DFT results

Task: estimate the HSE06 result for clinopyroxene MgGeO3 in C2/c.
Answer: calculated direct band gap 4.73 eV and calculated band gap in the presence of spin-orbit coupling 4.59 eV
In the lab, MgGeO3 (Pbca) shows an optical gap of 5.68 eV (polycrystal, 295 K, diffuse reflectance).